{"compound": "cubic ZnS", "system": "+0.8% axial strain in the [111] direction", "method": "PET-OMat-S (machine-learned potential)", "mean atomic volume [Å^3/atom]": 20.3, "expt.": "unstrained ZnS (F-43m): volume 20.51 Å³/atom (diffraction)"}
{"compound": "cubic Rh3GdB", "space_group": "Pm-3m", "method": "r2SCAN meta-GGA", "mean atomic volume [Å^3/atom]": 14.8, "expt.": "volume 14.64 Å³/atom (diffraction)"}
{"compound": "orthorhombic AuInO", "space_group": "Cmme", "method": "DFT (PBEsol)", "mean atomic volume [Å^3/atom]": 19.4}
{"compound": "trigonal ScCdCuO3", "space_group": "P3m1", "system": "under 8 GPa", "method": "MACE-MPA-0 (machine-learned potential)", "mean atomic volume [Å^3/atom]": 11.6}
{"compound": "tetragonal ordered Hf0.75Zr0.25N", "space_group": "I4/mmm", "system": "-1.2% biaxial strain parallel to (110)", "method": "PET-OMat-S (machine-learned potential)", "mean atomic volume [Å^3/atom]": 11.6}
{"compound": "rhombohedral MnHf3Y4O14", "space_group": "R-3m", "method": "PBE+U", "mean atomic volume [Å^3/atom]": 12.7}
{"compound": "orthorhombic Ba2SiO4", "space_group": "Pnma", "system": "at 6 GPa", "method": "rigid-ion Morse (force field)", "mean atomic volume [Å^3/atom]": 15.3, "expt.": "Ba2SiO4 (Pnma) at ambient pressure: volume 15.84 Å³/atom (diffraction)"}
{"compound": "NaMnH3", "space_group": "Pm-3m", "system": "-1.5% biaxial strain in the (111) plane", "method": "SevenNet-0 (machine-learned potential)", "remark": "not the ground state", "mean atomic volume [Å^3/atom]": 8.9}
{"compound": "monoclinic CdZnHg3SeTe4", "space_group": "Cm", "system": "+1.6% biaxial strain parallel to (010)", "method": "Stillinger-Weber (force field)", "mean atomic volume [Å^3/atom]": 31.9}
{"compound": "BaAl2HfO6", "space_group": "R32", "system": "at 6 GPa", "method": "MACE-MPA-0 (machine-learned potential)", "mean atomic volume [Å^3/atom]": 10.9}
{"compound": "trigonal SnW3SSe7", "space_group": "P3m1", "method": "GFN1-xTB (tight binding)", "remark": "doubtful: it relaxed to a cell whose proportions differ from the given one's by over 8%", "mean atomic volume [Å^3/atom]": 18.8}
{"compound": "SnSi2Ge3", "space_group": "I-4m2", "system": "+1.5% biaxial strain in the (001) plane", "method": "DFT-LDA", "mean atomic volume [Å^3/atom]": 23.4}